Simulation summary

BaCuCdF$_{7}$ (space group P2$_{1}$/c) by Boltzmann equation in r²SCAN+U (remark: without scattering by spins) -> κ$_{L}$,max/κ$_{L}$,min at 300 K from the r²SCAN+U phonon BTE 1.14, κ$_{lat}$ along the lowest-conductivity axis (T = 300 K, BTE, r²SCAN+U) 1.02 W/m-K, mean phonon thermal conductivity κ$_{ph}$ at 300 K calculated using r2SCAN with a Hubbard U correction 1.09 W/m-K
NiAu$_{2}$GeO$_{4}$ (space group P2/m) by Boltzmann equation in r²SCAN+U (remark: without scattering by spins) -> κ$_{L}$,max/κ$_{L}$,min at 300 K from the r²SCAN+U phonon BTE 1.62, κ$_{lat}$ along the lowest-conductivity axis (T = 300 K, BTE, r²SCAN+U) 14.72 W/m-K, mean phonon thermal conductivity κ$_{ph}$ at 300 K calculated using r2SCAN with a Hubbard U correction 19.16 W/m-K
Ag$_{2}$CuFeO$_{4}$ (space group P2/m) by Boltzmann equation in r²SCAN+U (remark: without scattering by spins) -> κ$_{L}$,max/κ$_{L}$,min at 300 K from the r²SCAN+U phonon BTE 1.78, κ$_{lat}$ along the lowest-conductivity axis (T = 300 K, BTE, r²SCAN+U) 17.19 W/m-K, average lattice thermal conductivity at 300 K from the Boltzmann transport equation with r2SCAN+U 21.67 W/m-K, average κ$_{lat}$ (r2SCAN+U, 300 K, grain size 20 nm) 7.27 W/m-K
CuCrO2 (space group R-3m) by Boltzmann equation in r²SCAN+U (remark: without scattering by spins) -> κ$_{L}$,max/κ$_{L}$,min at 300 K from the r²SCAN+U phonon BTE 1.16, κ$_{lat}$ along the lowest-conductivity axis (T = 300 K, BTE, r²SCAN+U) 63.59 W/m-K, average lattice thermal conductivity at 300 K from the Boltzmann transport equation with r2SCAN+U 66.92 W/m-K, average κ$_{lat}$ (r2SCAN+U, 300 K, grain size 20 nm) 14.17 W/m-K [measured: thermal conductivity = 5.5 W/(m K) (polycrystal, 300 K)]